Crystal; Symmetry; System; Functional; Remark; Result; measured
COV8; #123; at 6 GPa; PET-OMAD-S (machine-learned potential); -; volume per atom 11.6 A^3/atom; -
NiSi4TiZr2; #6; -; LDA; doubtful: it includes the strain energy of another functional's geometry; formation enthalpy -0.64 eV per atom; -
cubic SrZrO3; Pm-3m; at 7.5 GPa; GW (G0W0@PBE); -; calculated smallest valence-to-conduction band gap at the same k-point 5.287 eV; -
SiTa2V3; #194; +4.5% biaxial strain in the (0001) plane; r2SCAN; -; "electronic DOS in a window of about ±0.4 eV centered on the Fermi energy 0.967 states/eV per atom; average in-plane stress (tensile positive) 9.517 GPa"; -
AuCl4In; #12; -; PET-OMAD-S+D3(BJ) (machine-learned potential); -; volume per atom 23.8 A^3/atom; -
bismuth tellurium iodide; -; two-dimensional (2D) nanosheet, -1% biaxial strain in its plane; BLYP; doubtful; valence band maximum below the vacuum level 5.83 eV; -
cubic perovskite barium metastannate; -; -; PBE; -; "isotropic shear modulus μ (Hill approximation) 88.59 GPa; modulus of elasticity (Hill average) 217.4 GPa; elastic constant C11 249.9 GPa; elastic constant C12 74.40 GPa; elastic constant C44 89.17 GPa"; shear modulus 99.9 GPa (polycrystal, 95% dense, ultrasonic pulse-echo), Young's modulus 244 GPa (powder, ultrasonic pulse-echo)
zinc silicon nitride; #156; -; GW (G0W0@PBE); -; calculated smallest valence-to-conduction band gap at the same k-point 1.776 eV; -